Computed values

[HISS+SOC] chalcopyrite CuGaS2 (I-42d), -3% uniaxial strain along [110], other dimensions held: calculated E_g (direct) = 3.008 eV, strain-induced change in total energy = 7.947 meV/atom, uniaxial stress (+ tensile, − compressive) = -4.652 GPa [observed: unstrained CuGaS2 (I-42d): band gap 2.33 eV]
[HSE06] Be2Si2P3Sb (#5): calculated E_g (direct) = 1.486 eV
[PBEsol] GaAl5N6 (#156): frequency of the lowest Γ-point optical mode (negative values denote imaginary frequencies) = 96.01 1/cm, average lattice thermal conductivity at 300 K = 128.9 W/m·K, phonon thermal conductivity κ_ph in the plane normal to c at 300 K = 164.5 W/m·K, mean phonon thermal conductivity κ_ph at 300 K, excluding phonon-isotope scattering = 132.7 W/m·K
[PET-OMAD-S (machine-learned potential)] Ti4ZnInO2 (#187), +2.4% (10-10) biaxial strain (remark: without LO-TO splitting): highest Γ-point phonon frequency = 515 1/cm
[r2SCAN] MgTiO3 (#63), at the lattice parameters of MgGeO3: mean nearest-neighbour distance = 1.948 Å, ⟨d_NN⟩ (Ti site, 6-fold coordination) = 1.935 Å
[r2SCAN+SOC] Cd3ZnSe3Te (#6), -0.8% (010) biaxial strain: calculated band gap = 1.03 eV
[PBE0] Fr2BaCl4 (#139): calculated band gap = 6.33 eV
[GFN1-xTB (tight binding)] Ir7Al (#225): frequency of the lowest Γ-point optical mode (negative values denote imaginary frequencies) = 72.57 1/cm
[PBEsol] LuInB2O6 (#148): calculated band gap = 3.75 eV
[vdW-DF2] cubic TiS2 (#227): volume per atom = 21.1 Å³/atom [observed: TiS2 (C2/m): volume 39.12 Å³/atom (diffraction)]
[LDA] BaSrZnAsSb (#6): alloy formation enthalpy from the P21/m parent compounds Ba2ZnAsSb and Sr2ZnAsSb = 3.676 meV/atom
[r2SCAN+D3(BJ)-ATM] white tin (Sn), +1.2% (100) biaxial strain: volume per atom = 27.4 Å³/atom [observed: unstrained Sn (I41/amd): volume 27.06 Å³/atom (298 K, diffraction)]
[PBEsol] Li2AgBiBr6 (#146): Debye temperature Θ_D from the average sound velocity = 146.6 K
[OFR2] Ti2O (P42/mnm), on the lattice of Zr2O: density of electronic states g(E) within roughly 0.2 eV on either side of the Fermi level = 0.936 states/eV per atom
[HSE06+D3(BJ)] BiSbS3 (#31): calculated band gap = 1.77 eV
[HSEsol] Ti3MnFe2 (P4/mmm), at 8 GPa: calculated band gap = 0.00 eV
[AM05] antiperovskite Lu3AlC: volume per atom = 20.6 Å³/atom
[r2SCAN] InNiF6 (R-3), -1.5% uniaxial strain along [0001]: frequency of the lowest Γ-point optical mode (negative values denote imaginary frequencies) = 138.8 1/cm
[LDA] CsNaSeF6 (#149), +2% (0001) biaxial strain: volume per atom = 19.2 Å³/atom
[LDA] ordered Mo3Sn0.5Ge0.5 (#200): volume per atom = 15.2 Å³/atom
[OFR2] LaNiAs (#109): calculated band gap = 0.00 eV
[PET-OMAD-S (machine-learned potential)] WMo2Re (#123) (remark: without LO-TO splitting): highest Γ-point phonon frequency = 257 1/cm
[r2SCAN] MgHg3S4 (C2/m): frequency of the lowest Γ-point optical mode (negative values denote imaginary frequencies) = -78.85 1/cm
[HISS] Ge3C (R3m), -2.25% uniaxial strain along [11-20]: density of electronic states g(E) within roughly 0.2 eV on either side of the Fermi level = 0.057 states/eV per atom
[r2SCAN] ordered In0.8Ga0.2Sb (#44), +2.4% (001) biaxial strain: frequency of the lowest Γ-point optical mode (negative values denote imaginary frequencies) = 39.64 1/cm
[r2SCAN] Zr3Ti2NbN6 (P3m1): cell parameter a = 3.143 Å, unit-cell edge length c = 15.39 Å, ρ = 6.887 g/cc, mean nearest-neighbour distance = 2.204 Å
[mBEEF] ZrSi2 (#191): density of electronic states g(E) within roughly 0.2 eV on either side of the Fermi level = 0.501 states/eV per atom, mean Fermi speed = 7.587 10⁵ m/s, energy relative to the Cmcm phase = 373.3 meV/atom
[r2SCAN] K2NaLiZn2Te4 (#21): average distance from Na to its 4 nearest neighbors = 2.861 Å
[r2SCAN] BaAgZnIn (#160) (remark: without LO-TO splitting): highest Γ-point phonon frequency = 156 1/cm
[HSE12s] RuO2 (#136), +1% uniaxial strain parallel to [100]: calculated band gap = 0.00 eV [observed: unstrained RuO2 (P42/mnm): band gap 0 eV (a metal, no gap)]
[TM] rock-salt GaN (Fm-3m), -1% biaxial strain in the (111) plane: strain-induced change in total energy = 2.007 meV/atom, direction-averaged in-plane stress σ_ip (positive for tension) = -4.511 GPa
[HSE03] orthorhombic Ga2Se3 (Imm2): calculated E_g (direct) = 1.510 eV [observed: Ga2Se3 (α, sphalerite, F-43m): smallest direct gap 2.1 eV]